Calculated properties

When ordered Ba0.25Sr0.75F2 (C2/m) is calculated with HSE06@PBE, the calculated band gap is 8.93 eV.
When AlCu (R-3m) is calculated with EAM (force field) (remark: doubtful: it relaxed to a cell whose proportions differ from the given one's by over 8%; without LO-TO splitting), the top optical phonon is 279 cm⁻¹.
When inverse perovskite Ba3PbO (Pm-3m) is calculated with HSEsol, the calculated band gap is 0.00 eV.
We ran MACE-MPA-0 (machine-learned potential) on ScZnAlO4 (R3m) (-3% biaxial (0001) strain at constant perpendicular cell length) and found that its lowest optical phonon at the zone centre (negative if imaginary) is 105.0 cm⁻¹.
When Cd5ZnS5Se (P31m) is calculated with PBEsol (remark: doubtful), the mean electronic relative permittivity is 6.488 and the long-wavelength refractive index (mean over directions) is 2.547.
We ran PET-MAD-S 1.6 (machine-learned potential) on Sn2Ge3S2Te3 (Cm) (-0.8% strain applied along the [010] axis) and found that its volume is 27.2 Å³ per atom.
When Heusler MnPd2Sb (Fm-3m) (+1.6% uniaxial strain along [001]) is calculated with PBEsol, the density of states within about 0.2 eV of the Fermi level is 0.428 states/eV per atom, the mean Fermi velocity is 5.367 10⁵ m/s, the spin polarisation near the Fermi level is -14.86 %, the largest spin moment on one atom is 3.926 μB, the energy relative to the unstrained cell is -0.403 meV/atom and the uniaxial stress, positive in tension is -0.338 GPa. Measurements on unstrained MnPd2Sb (Fm-3m) find an ordered moment of 4.4 μB (for Mn, magnetic and neutron diffraction study).
We ran LDA on HGaO2 (P2_13) (remark: doubtful: it includes the strain energy of another functional's geometry) and found that its energy relative to the Pmn21 structure is 82.81 meV/atom.
We ran revPBE on Co3O4 (Fd-3m) and found that its largest spin moment on one atom is 2.312 μB. In the lab, it shows an ordered moment of 3.26 μB (spinel, for Co, 4.2 K, Co2+ on tetrahedral A sites).
We ran PBE on MgSn2O3 (P2_1/m) and found that its energy of formation is -1.59 eV per atom.
We ran HSE06 on cubic perovskite CaTiO3 and found that its calculated band gap is 3.41 eV. Measurements on CaTiO3 (orthorhombic, Pnma) find a band gap of 3.6 eV.
We ran rev-vdW-DF2 on WReSe4 (P-6m2) and found that its density of states within about 0.2 eV of the Fermi level is 0.580 states/eV per atom, its spin polarisation near the Fermi level is 12.77 % and its largest spin moment on one atom is 0.364 μB.
We ran PET-OMAD-S (machine-learned potential) on CaGa2As2 (R-3m) (-2% strain applied along the [11-20] axis) and found that its lowest optical phonon at the zone centre (negative if imaginary) is 71.64 cm⁻¹.
We ran HSE06@PBE on CuPt-ordered GaAlAs2 (R3m) (-1.5% uniaxial strain along [1-100]) and found that its calculated smallest direct gap is 1.311 eV.
We ran PBE+U on EuRhIn (Pnma) and found that its volume is 23.7 Å³ per atom.
When SrSnBr4 (P4/nmm) (4 GPa) is calculated with PBE0@PBE, the calculated smallest direct gap is 4.145 eV.
We ran MACE-MPA-0 (machine-learned potential) on CaRhO2S (P4/mmm) and found that its elastic constant C44 is 17.91 GPa, its Poisson's ratio (Hill average) is 0.317, its longitudinal speed of sound in a polycrystal is 5.449 km/s, its transverse speed of sound in a polycrystal is 2.819 km/s and its elastic Debye temperature is 375.0 K.
When WSe3 (P4/ncc) (-1.5% (001) biaxial strain) is calculated with optB88-vdW, the hole mass (harmonic mean over directions) is 2.519 m_e, the energy relative to the unstrained cell is 5.633 meV/atom and the mean in-plane stress, positive in tension is -2.042 GPa.
We ran LDA on Li5PS4Cl2 (Amm2) (-0.75% strain applied along the [010] axis) and found that its volume is 17.3 Å³ per atom.
When NaLiNbSe2 (P3m1) is calculated with r2SCAN, the density of states within about 0.2 eV of the Fermi level is 0.455 states/eV per atom.
When MnFeBr6 (R3) is calculated with PBEsol (remark: doubtful: it includes the strain energy of another functional's geometry), the energy of formation is -0.69 eV per atom.
When FeCo5 (P-3m1) is calculated with WC, the net moment is 1.77 μB per atom.
We ran PBEsol on AlGe2TaO6 (Fm-3m) (7.5 GPa) and found that its calculated smallest direct gap is 1.978 eV.
We ran PBEsol on AgPbAs (P4_2/mmc) (6 GPa) and found that its lowest optical phonon at the zone centre (negative if imaginary) is -56.20 cm⁻¹.